Crystal, Space group, Case, Method, Remark, Result, measured
trigonal SnPtS2Se2, P3m1, sheared by +3.38% between the [11-20] and [0001] axes, rev-vdW-DF2, -, nearest-neighbor distance averaged over all atoms 2.550 Å; smallest first-neighbour distance of tin 2.604 Å; distance from Sn to its farthest first-shell neighbor 2.709 Å, -
NaMoO2, R-3m, "+2.4% biaxial strain in the (0001) plane, other dimensions held", PBEsol, -, DOS near EF (about ±0.2 eV) 0.301 states/eV per atom; ⟨vF⟩ 5.955 10⁵ m/s; strain energy 14.18 meV per atom; half-trace of the in-plane stress tensor (compression negative) 9.110 GPa, -
hexagonal BaSnGe3O9, P-6c2, (10-10) plane strained biaxially by +1.2%, PBEsol, -, length of lattice vector c 10.45 Å; density 4.727 g/cm^3; nearest-neighbor distance averaged over all atoms 1.847 Å; smallest first-neighbour distance of barium 2.778 Å; distance from Ba to its farthest first-shell neighbor 2.812 Å; lattice strain perpendicular to the (10-10) planes -1.174 %, "unstrained BaSnGe3O9 (P-6c2): a = 6.894, c = 10.233 Å (diffraction)"
ordered ZrS1.5Se0.5, -, 2D sheet, rSCAN, -, calculated bandgap 1.03 eV, -
trigonal InGa2SbBi2, P3m1, (0001) plane strained biaxially by +1.5%, r²SCAN, -, calculated bandgap 0.00 eV, -
rhombohedral AsI3, R-3, P = 4 GPa, r²SCAN+D3(BJ), -, electron effective mass 0.37 m₀, -
tetragonal La2FeAlO6, P4/mmm, P = 10 GPa, PBE, doubtful, maximum spin magnetic moment on a single atom 2.044 μB, -
cubic PtTi, Pm-3m, constrained to the NiTi lattice, WC, -, DOS near EF (about ±0.2 eV) 1.249 states/eV per atom; ⟨vF⟩ 4.573 10⁵ m/s, -
Li2TiF6, P42/mnm, -, PET-OMat-S+D3(BJ) (machine-learned potential), -, shear modulus (VRH average) 32.21 GPa; Hill Young's modulus EH 81.13 GPa; second-order elastic constant C11 91.31 GPa; second-order elastic constant C12 49.46 GPa; second-order elastic constant C13 30.19 GPa; second-order elastic constant C33 103.8 GPa, -
rhombohedral CsBiF6, R-3, sheared by +3.6% between the [1-100] and [0001] axes, PBEsol+D3, -, strain energy 0.259 meV per atom; tangential stress 0.138 GPa, -
Sc5In2N7, C2/m, -, PBE, -, calculated direct band gap 1.307 eV, -
trigonal BaNa2S2, P-3m1, -, r²SCAN+D3(BJ), -, hole effective mass (harmonic mean over directions) 1.030 m₀, -